First-principles data

## InAlN2 (R-3m), +2% biaxial strain in the (0001) plane, other dimensions held
PBE results
calculated bandgap: 1.23 eV
experiment: Al0.5In0.5N (alloy, wurtzite, P63mc): optical gap 2.56 eV (film, sputtered on sapphire, degenerate n-type 10^20-10^21 cm-3, Burstein-Moss shifted)

## A15 Nb3Sn (Pm-3n)
WC results
calculated bandgap: 0.00 eV
experiment: band gap 0 eV (A15, a metal, no gap)

## zinc-blende ZnTe
revPBE results
calculated bandgap: 1.48 eV
experiment: band gap 2.28 eV (cubic, 300 K, direct)

## CdHg3S4 (No. 215)
HSE06 results
calculated bandgap: 0.88 eV

## LiBGeO4 (I-4), at 6 GPa
GW (G₀W₀@PBE) results
calculated bandgap: 7.79 eV

## Li7Mg (P-6m2)
revPBE results
calculated bandgap: 0.00 eV

## NaSbF6 (Fm-3m), +3% uniaxial strain along [111]
HSE06@PBE results
calculated bandgap: 7.69 eV

## cubic BAs, uniaxial strain ε = +1.2% along [111]
HSE06@PBE results
calculated bandgap: 1.80 eV
experiment: unstrained BAs (cubic (zinc blende), F-43m): band gap 1.82 eV (single crystal, 300 K, UV-visible absorption)

## TaMo3 (No. 123), in the WMo3 lattice
LAK results
calculated bandgap: 0.00 eV

## Heusler TiFe2Sn
r²SCAN+rVV10 results
calculated bandgap: 0.36 eV

## Ti4Al2CN (P-3m1)
PBEsol results
calculated bandgap: 0.00 eV

## InGaN2 (No. 115), uniaxial strain ε = +2.4% along [001]
GLLB-SC results
calculated bandgap: 1.00 eV
experiment: In0.5Ga0.5N (alloy, wurtzite, P63mc): band gap 1.75 eV (film, 295 K, optical absorption)